DFT results

Calculations on LaPd2Sb2 in P4/nmm with r2SCAN meta-GGA yield a calculated electronic band gap of 0.00 eV. Experimentally, it has a band gap of 0 eV (a metal, no gap).
Calculations on chalcopyrite ZnSiAs2 in I-42d (gap: HSE06, wavelength: 589, thickness: 500) with r2SCAN with independent particles and HSE06's gap, at long wavelengths yield an index of refraction n(λ → ∞) at the independent-particle level of 3.206 and a long-wavelength birefringence in the independent-particle approximation of 0.017. When it is measured, the refractive index is 3.1 (experimental value quoted from a compilation).
With r2SCAN+U, we obtain for YAgCr2O8 in I-4m2 a ΔE_f of -2.03 eV atom⁻¹.
Calculations on La5SbTe4 in I4/mmm with Meep, on r2SCAN+rVV10 yield an extinction ratio of the wire-grid polariser at a wavelength of 365 nm of 13.2 dB and a TM transmittance of the wire-grid polarizer at 365 nm of 74 %.